With HSE06@PBE, we obtain for a sheet of SnGeSe2 (Pmc21) (1 layer) (remark: doubtful) an electron affinity of 3.5 eV. With DFT-PBE, we obtain for a lead substitutional on sodium (5-fold site) in NaBiTeSe (P3m1, No. 156) (substituted fraction x = 1/8) a lattice constant a of 5.212 Å, a lattice constant c of 13.23 Å, a mean distance from the doped site to its 5 nearest neighbours of 3.096 Å and a change in volume per atom of 0.077 %. Calculations on Cd6S5Se (P3m1, No. 156) with DFT-PBEsol yield a shear modulus (Hill average) of 16.74 GPa, a Young's modulus (Hill average) of 45.95 GPa, an elastic constant C11 of 83.52 GPa and an elastic constant C12 of 51.14 GPa. With BLYP, we obtain for MnSe (C2/m, No. 12) (+2% biaxial strain in the (11-20) plane) a largest spin moment on one atom of 4.281 μB. With DFT-PBEsol, we obtain for K9Te3HF2 (P-3m1, No. 164) a calculated band gap of 2.8 eV. With SevenNet-0 (machine-learned potential), we obtain for NiZnInSb (P3m1, No. 156) a bulk modulus of 68 GPa. With WC, we obtain for Ni substituting for Fe (14-fold site) in Fe8CN (Fm-3m) (12.5% Ni) a density of states within about 0.4 eV of the Fermi level of 0.886 states/eV per atom, a spin polarisation near the Fermi level of -30.67 %, a net spin moment of the cell of 17.05 μB and a largest spin moment on one atom of 2.765 μB. Calculations on a PtAu3(010) slab (C2/m, No. 12) (8.5 Å thick layer) with DFT-PBEsol yield a work function of 5.3 eV. With PET-OMat-S (machine-learned potential), we obtain for an Al2NP(11-20) slab (R3m, No. 160) (3.5 Å thick layer) a surface energy of 0.4 J/m2. With DFT-PBE, we obtain for RbScO2 (P6_3/mmc, No. 194) (-4.5% biaxial strain in the (0001) plane) a lattice constant a of 3.137 Å and a lattice constant c of 13.06 Å. In experiments on unstrained RbScO2 (β, P63/mmc), a = 3.25, c = 12.79 Å (X-ray diffraction). With BLYP, we obtain for a ZnSnAsSb(11-20) slab (R3m, No. 160) (6.4 Å thick layer) (remark: doubtful) a density of states within about 0.2 eV of the Fermi level of 0.262 states/eV per atom. Calculations on an isolated sheet of 1T-HfS2 (P-3m1, No. 164) (3L) with PBE0@PBE yield an ionization energy of 7.2 eV. Calculations on Ruddlesden-Popper Ba2PbO4 (I4/mmm) with DFT (LDA) yield a volume of 17 Å³/atom. As measured, Ba2PbO4 (I4/mmm) has a volume of 17.44 Å³/atom (diffraction). Calculations on a neutral ruthenium-on-tantalum antisite defect in Ti2TaNbRu4 (R-3m, No. 166) (supercell size: 32 atoms) with DFT (LDA) yield a density of states within about 0.4 eV of the Fermi level of 0.829 states/eV per atom. Calculations on a w-AlN(11-20) slab (7.8 Å thick layer) with DFT-HSE06 yield a calculated smallest direct gap of 3.892 eV. Measurements on bulk AlN (wurtzite, P63mc) find a band gap of 5.9 eV (300 K). With HSE06@PBE, we obtain for the (010) surface of Pb2Bi2Te5 (Cm) (6.3 Å film) a calculated smallest direct gap of 1.433 eV. Calculations on an isolated sheet of CdNiCl4 (C2/m, No. 12) (layer number N = 1) with HSEsol yield a calculated band gap of 4.2 eV. Calculations on an indium substitutional on calcium in BaCaW2O8 (I-4, No. 82) (substituted fraction x = 1/4) with DFT-PBE yield a net spin moment of the cell of 0.999 μB and a largest spin moment on one atom of 0.435 μB. With WC, we obtain for Bi2FeAlO6 (R3) a largest spin moment on one atom of 3.708 μB. Calculations on a Hf2InC MAX phase(10-10) slab (P6_3/mmc, No. 194) (8.6 Å thick layer) with DFT-PBE yield a density of states within about 0.2 eV of the Fermi level of 0.564 states/eV per atom. With PBE+D3(BJ), we obtain for an isolated sheet of tolbachite (CuCl2) (3L) a work function of 6.4 eV. With DFT-r2SCAN, we obtain for a lanthanum substitutional on strontium in cubic perovskite SrTiO3 (substituted fraction x = 1/8) (remark: doubtful: the cell's symmetry or starting geometry may have kept it from a lower structure) a mean distance from the doped site to its 12 nearest neighbours of 2.723 Å. Calculations on MgZnO2 (P-6m2) with revPBE+D3(BJ) yield a calculated band gap of 1.4 eV. Measurements on MgZnO2 (alloy, P63mc) find a band gap of 4.5 eV (film). With DFT-PBEsol, we obtain for a neutral germanium-on-phosphorus antisite defect in a sheet of MnP2GeSe6 (supercell size: 30 atoms) a net spin moment of the cell of 14 μB and a largest spin moment on one atom of 3.880 μB. With DFT-PBEsol, we obtain for Zn16Ga2Se3S6Te9 (Cm, No. 8) (widely separated impurity pair) (remark: doubtful) an interaction energy of the pair (negative for attraction) of -0.494 eV. Calculations on Ti3VO8 (C222, No. 21) with DFT-r2SCAN yield a net moment of 0.1 μB/atom. Calculations on a sheet of HfSnS3Se with rev-vdW-DF2 (remark: doubtful: it includes the strain energy of another functional's geometry) yield an energy of mixing from Sn2S3Se and Hf2S3Se as such sheets of 60.90 meV/atom. Calculations on BaSrTi2O6 (Imm2) with DFT-PBE yield an energy of formation of -3.1 eV/atom. With DFT-r2SCAN, we obtain for Mg16O15N (Im-3m) a lattice constant a of 8.419 Å. With PET-OMAD-S+D3(BJ) (machine-learned potential), we obtain for an In2Al3As5(100) slab (Imm2, No. 44) (6.2 Å thick layer) a surface energy of 1.0 J/m2. Calculations on an isolated sheet of As2Se3 (C2/m, No. 12) (2L) with HSE06@PBE yield an electron affinity of 4.2 eV. With DFT-PBEsol, we obtain for a GaAl3N3P(11-20) slab (P3m1, No. 156) (8.2 Å thick layer) (remark: doubtful: it includes the strain energy of another functional's geometry) a surface energy of 1.0 J/m2.